Computed values

La3CuGeS7 in P63 by DFT-r2SCAN => volume 22.9 Å³/atom [observed: volume 22.41 Å³/atom (296 K, diffraction)]
magnesite (magnesium carbonate) by DFT-r2SCAN => volume 9.3 Å³/atom [observed: volume 9.32 Å³/atom (diffraction)]
orthorhombic ordered CaSe0.8S0.2 in #71 by r2SCAN+rVV10 => volume 25.2 Å³/atom
cubic NbIrBa2O6 in #225 by DFT-r2SCAN => volume 13.3 Å³/atom
rhombohedral AgBiSe2 in R-3m by DFT-r2SCAN => volume 24.9 Å³/atom [observed: volume 24.77 Å³/atom (diffraction)]
triclinic AlKH4P4O14 in #2 by r2SCAN+rVV10 => volume 10.9 Å³/atom
MnFeF5·2H2O in Imma by r2SCAN+U => volume 10.6 Å³/atom [observed: volume 10.67 Å³/atom (diffraction)]
tetragonal BiInPt2Zr2 in #122 by DFT-r2SCAN => volume 22.3 Å³/atom
4H-stannic selenide by r2SCAN+rVV10 => volume 26.3 Å³/atom [observed: SnSe2 (P-3m1): volume 25.73 Å³/atom (diffraction)]
popovite (Cu5O10As2) by DFT-r2SCAN => volume 11.5 Å³/atom
triclinic AuClF in #2 by r2SCAN+rVV10 => volume 18.6 Å³/atom
monoclinic NiBi12O20 in #5 by r2SCAN+U => volume 16.0 Å³/atom
rhombohedral PrKS2 in #166 by r2SCAN+rVV10 => volume 27.9 Å³/atom [observed: volume 27.77 Å³/atom (302 K, diffraction)]
hexagonal Ag2Ba2AsP in #187 by r2SCAN+rVV10 => volume 26.5 Å³/atom
monoclinic Tl4O3 in #11 by r2SCAN+rVV10 => volume 19.3 Å³/atom
rhombohedral V2Ca2SrO8 in #148 by DFT-r2SCAN => volume 13.1 Å³/atom
rhombohedral GdRbO2 in #166 by DFT-r2SCAN => volume 17.7 Å³/atom [observed: volume 17.79 Å³/atom (diffraction)]
cubic NbTaCu6Se8 in #216 by DFT-r2SCAN => volume 22.7 Å³/atom
BaAg2SnSe2S2 in C2 by r2SCAN+rVV10 => volume 26.2 Å³/atom
alpha-mercury(I) molybdate in #15 by r2SCAN+rVV10 => volume 15.9 Å³/atom
NiAs-type aluminum monophosphide by DFT-r2SCAN => volume 16.0 Å³/atom
alpha-distrontium divanadate by DFT-r2SCAN => volume 14.5 Å³/atom [observed: Sr2V2O7 (P41): volume 14.50 Å³/atom (diffraction)]
orthorhombic Hg2MgSe3 in #44 by r2SCAN+rVV10 => volume 27.9 Å³/atom
GdH3 in P-3c1 by DFT-r2SCAN => volume 10.0 Å³/atom [observed: volume 10.13 Å³/atom (diffraction)]